{"compound": "monoclinic ordered CdS0.25Se0.5Te0.25", "space_group": "Cm", "method": "r2SCAN", "volume [Å³/atom]": 29.4}
{"compound": "trigonal Al2ScIn3N6", "space_group": "P31m", "system": "-2.4% [11-20] uniaxial strain", "method": "PET-MAD-S 1.6 (machine-learned potential)", "volume [Å³/atom]": 13.4}
{"compound": "theta-Ga2Cu", "method": "LDA", "volume [Å³/atom]": 14.7, "measured": "volume 15.59 Å³/atom (diffraction)"}
{"compound": "trigonal H2CdO2", "space_group": "P-3m1", "system": "(0001)-plane biaxial strain: -2.4%", "method": "r2SCAN+D4", "volume [Å³/atom]": 9.5, "measured": "unstrained H2CdO2 (Cm): volume 9.85 Å³/atom (diffraction)"}
{"compound": "tetragonal BiFe2KAs", "space_group": "I4mm", "system": "(100)-plane biaxial strain: +0.75%", "method": "MACE-MPA-0 (machine-learned potential)", "volume [Å³/atom]": 22.6}
{"compound": "rhombohedral MoTiNa2O6", "space_group": "R3", "method": "PBEsol", "volume [Å³/atom]": 11.3}
{"compound": "InGaAl2O6", "space_group": "Cm", "method": "LDA", "volume [Å³/atom]": 10.5}
{"compound": "cubic lead metasilicate", "space_group": "Pm-3m", "method": "vdW-DF2", "volume [Å³/atom]": 11.3, "measured": "PbSiO3 (P2/c): volume 14.79 Å³/atom (diffraction)"}